Calculated properties

## CoB2 [Pnma]
DFT-r2SCAN results
volume per atom: 8.1 Å³ per atom

## orthorhombic technetium manganese arsenide (TcMnAs) [No. 40]
DFT-r2SCAN results
crystal density: 8.52 g cm⁻³
cohesive energy: 4.42 eV atom⁻¹
DOS at the Fermi level: 0.449 per eV per atom

## orthorhombic ordered RbMgAs₀.₅P₀.₅ [No. 38]
r²SCAN+rVV10 results
volume per atom: 28.5 Å³ per atom

## K2LiCrF6 [P4/mmm]
r²SCAN+U results
volume per atom: 12.8 Å³ per atom

## monoclinic iron oxide (Fe₂O₃) [No. 15], transition: Curie
r²SCAN+U+rVV10 fit to orders results
Curie–Weiss temperature ΘCW from exchange parameters fitted to magnetic orderings: -1372 K
experiment: Fe2O3 (hematite, R-3c): Curie-Weiss temperature = -2000 K

## trigonal strontium niobium oxide (SrNb₂O₆) [No. 162]
DFT-r2SCAN results
computed electronic band gap: 4.22 eV
experiment: SrNb2O6 (P21/c): band gap = 4.18 eV (powder, UV-vis diffuse reflectance absorption edge)

## monoclinic iron ruthenium phosphide (FeRuP₄) [No. 10]
DFT-r2SCAN results
formation energy: -0.54 eV atom⁻¹

## cubic intermetallic La₃Tb₂Mg₃ [No. 224]
DFT-PBE results
volume per atom: 31.1 Å³ per atom